Calculated properties

[BEEF-vdW] monoclinic Ca2N2S (space group C2/c, #15): density of electronic states g(E) within roughly 0.4 eV on either side of the Fermi level = 0.543 states/eV per atom
[PBEsol] cubic Sc3InO (space group Pm-3m, #221), +0.5% uniaxial strain along [111]: V/N = 17.0 Å^3/atom
[AK13] rhombohedral CaB2GeO6 (space group R-3, #148) (remark: doubtful): hole conductivity effective mass (directional harmonic mean) = 3.721 m_0
[LDA] orthorhombic Al3N2As (space group Cmc2_1, #36), +1.5% biaxial strain in the (001) plane: hole conductivity effective mass (directional harmonic mean) = 0.998 m_0
[HSE06] tetragonal Al4BP5 (space group I-4m2, #119), on the lattice of Ga4BP5: computed direct band gap = 1.772 eV
[PET-OMat-S (machine-learned potential)] PbSnO3 (space group R3c): V/N = 14.2 Å^3/atom [experiment: PbSnO3 (Fd-3m): volume = 15.39 Å³/atom (diffraction)]
[vdW-DF3-opt1] cubic YAgCuIn (space group F-43m, #216): lowest ω_opt(Γ) (< 0 if imaginary) = 97.77 cm-1
[r2SCAN] tetragonal LiLa2AuO2S2 (space group P-4m2, #115): average electron effective mass = 0.38 m_0
[SevenNet-0 (machine-learned potential)] trigonal ordered HgS0.125Se0.875 (space group P3m1, #156): bulk elastic modulus = 42 GPa
[HSE06] tetragonal GdAgOS (space group P4/nmm, #129): computed VBM–CBM gap = 2.14 eV
[r²SCAN+D3(BJ)] C10H15N3O8 (space group P1) (remark: doubtful): hole conductivity effective mass (directional harmonic mean) = 3.334 m_0
[HLE16] ZrTi2Pt3Si3 (space group P3m1): average electron effective mass = 0.46 m_0
[r²SCAN+rVV10] rhombohedral ordered Zr0.25Ti0.75Se2 (space group R-3m, #166): heat of formation = -1.35 eV per atom
[HSE12s] Al2TeSe (space group P-3m1): computed direct band gap = 2.210 eV
[PBEsol] trigonal AgSnSb (space group P3m1, #156), +0.5% biaxial strain in the (0001) plane: density of electronic states g(E) within roughly 0.2 eV on either side of the Fermi level = 0.461 states/eV per atom, Fermi-surface average of vF = 9.604 10⁵ m/s, E(ε) − E(0) = 0.127 meV atom⁻¹, mean in-plane stress σ∥ (positive = tensile) = 0.041 GPa
[r2SCAN] rhombohedral SrFeBi2O6 (space group R3, #146), +1% uniaxial strain along [0001]: magnetization M = 0.40 μ_B/atom
[HSE06] scrutinyite-type SnO2: computed VBM–CBM gap = 3.08 eV [experiment: SnO2 (Pbcn): band gap = 3.74 eV (film, optical transmission)]
[PBEsol] trigonal MgZn3SeTe3 (space group P3m1, #156): θD from the mean sound velocity = 213.0 K
[SCAN+rVV10] trigonal TiSnPtS6 (space group P-31c, #163): V/N = 21.0 Å^3/atom
[LC-ωPBE] trigonal SrBPO5 (space group P3_221, #154), on the lattice of BaBPO5: computed VBM–CBM gap = 12.62 eV
[RS-DDH] orthorhombic InWN3 (space group Pmc2_1, #26): onset energy of strong light absorption (abs. coeff. 10/μm) = 2.301 eV, 589 nm reflectivity = 37.09 %, 589 nm refractive index = 4.092, Im(ñ) at 589 nm = 0.300, 193 nm refractive index = 2.271, Im(ñ) at 193 nm = 1.756
[AM05] trigonal Sr2BO3Br (space group P321, #150) (remark: without LO-TO splitting): maximum zone-center phonon frequency (no LO-TO splitting) = 1247 cm-1
[LDA] monoclinic AgAuCu4 (space group C2/m, #12), -1.5% uniaxial strain along [010], other dimensions held: computed VBM–CBM gap = 0.00 eV
[PBEsol] LuGaH4F2 (space group I4/mmm) (remark: doubtful): avg. NN distance rNN = 1.821 Å
[PBEsol+DMFT] tetragonal TiMoCo3Ga3 (space group P-4m2, #115): highest long-lived on-site d-electron moment in the paramagnetic (PM) phase = 0.174 Bohr magnetons, maximum instantaneous local moment of a d shell = 1.738 Bohr magnetons, m*/m_band = 1.313
[HSE06] MnFe2Si (space group Fm-3m), +2% biaxial strain in the (001) plane: density of electronic states g(E) within roughly 0.2 eV on either side of the Fermi level = 0.375 states/eV per atom, spin polarisation of the electronic states near the Fermi level = -18.81 %, max. atomic spin moment ms = 3.071 Bohr magnetons
[AM05] triclinic Ga2In2Te5Se (space group P1, #1) (remark: doubtful: it includes the strain energy of another functional's geometry): heat of formation = -0.33 eV per atom
[LDA] rhombohedral MgO (space group R3m, #160): V/N = 11.5 Å^3/atom [experiment: MgO (Fm-3m): volume = 9.33 Å³/atom (diffraction)]
[HSE06] Re2Sn3Te10 (space group P-3m1): density of electronic states g(E) within roughly 0.4 eV on either side of the Fermi level = 0.472 states/eV per atom
[PBEsol+D3(BJ)] monoclinic O (space group C2/m, #12): V/N = 11.2 Å^3/atom
[WC] KAg2PCl6 (space group R3), +1% biaxial strain in the (0001) plane (remark: doubtful): hole conductivity effective mass (directional harmonic mean) = 2.092 m_0
[r²SCAN+rVV10] monoclinic C2H6Zn (space group P2_1/c, #14): V/N = 9.2 Å^3/atom [experiment: volume = 10.61 Å³/atom (150 K, diffraction)]